GW (G₀W₀@PBE) predicts that RbSr2AsBr2 (space group P-6m2) has a calculated bandgap energy of 1.16 eV.
LDA gives ordered NiGe0.25Si0.75 (space group #146) ((0001) in-plane biaxial strain of +2.4%) a N(E) within ~0.2 eV of EF of 0.364 states/eV per atom.
PBEsol gives Al5In3P2Bi2Sb4 (space group Cm) a formation energy from the elements of -0.06 eV per atom.
PBEsol gives ordered Sr0.5Ca0.5SnO3 (space group #225) (remark: doubtful) a hole effective mass (harmonic mean over directions) of 0.983 m_0.
PBEsol gives a 2D form of P2Se3 (diphosphorus triselenide) (uniaxial strain of +2% in the sheet plane, transverse to the shortest primitive vector, no Poisson relaxation) an EA of 3.67 eV.
PET-OMat-S (machine-learned potential) gives VPtSe4 (space group C2/m) (remark: doubtful: it includes the strain energy of another functional's geometry) a formation energy from the elements of -0.43 eV per atom.
revPBE predicts that BeCd2HgS4 (space group #6) has a mean atomic volume of 23.5 Å3/atom.
r2SCAN+rVV10 predicts that Li12Mn4SO11 (space group Amm2) (remark: not the ground state) has a total magnetic moment per atom of 0.57 μ_B/atom.
PET-OMAD-S+D3(BJ) (machine-learned potential) gives InPS4 (space group #82) a G_Hill of 18.74 GPa, a Hill-averaged Young's modulus of 46.96 GPa, a stiffness matrix element C11 of 55.17 GPa, a stiffness matrix element C12 of 22.70 GPa, a stiffness matrix element C13 of 22.78 GPa and a stiffness matrix element C33 of 40.89 GPa. When it is measured, the C11 is 43.8 GPa (Brillouin scattering), the C12 is 9.02 GPa (Brillouin scattering), the C13 is 26.6 GPa (Brillouin scattering) and the C33 is 40.7 GPa (Brillouin scattering).
GFN1-xTB (tight binding) predicts that Si2GeN4 (space group #11) (+3.6% shear deformation between [100] and [010]) has an electron effective mass of 0.96 m_0.
r2SCAN predicts that C3Si5 (space group #6) has a calculated bandgap energy of 0.00 eV.
SevenNet-l3i5 (machine-learned potential) gives LaLuF6 (space group P2/m) (+2.4% uniaxial strain along [010]) a mean atomic volume of 16.1 Å3/atom.